compound	symmetry	case	experiment	theory	remark	result
hexagonal GeSe	P63/mmc	-	GeSe (Pnma): bulk modulus 37.9 GPa	rVV10	-	bulk elastic modulus 54 GPa
orthorhombic Pb2TiSnO6	Pmm2	+2% biaxial strain in the (100) plane, other dimensions held	-	DFT (PBEsol)	-	calculated bandgap energy 1.87 eV
monoclinic MgCd2ZnTe4	Cm	+1% uniaxial strain along [001], other dimensions held	-	DFT (PBE)	-	CBM effective mass 0.09 m₀
tetragonal RbCuAlN2	P-4m2	-	-	TPSS	-	net magnetic moment μ 0.17 μB/atom
trigonal TiZrS4	P3m1	-0.75% uniaxial strain along [11-20]	-	GLLB-SC	-	directionally averaged hole effective mass (harmonic mean) 0.452 m₀
CsCl-type TaMo	-	+3.6% shear strain between [001] and [110]	-	DFT (PBE)	doubtful	E_strained − E_unstrained 3.331 meV/atom
InBiPI	-	2D sheet	-	MACE-MPA-0 (machine-learned potential)	-	average two-dimensional elastic modulus E2D 21.74 N/m
orthorhombic In2SeS	Pmn21	-0.8% biaxial strain in the (001) plane	-	mBJ	-	calculated bandgap energy 1.78 eV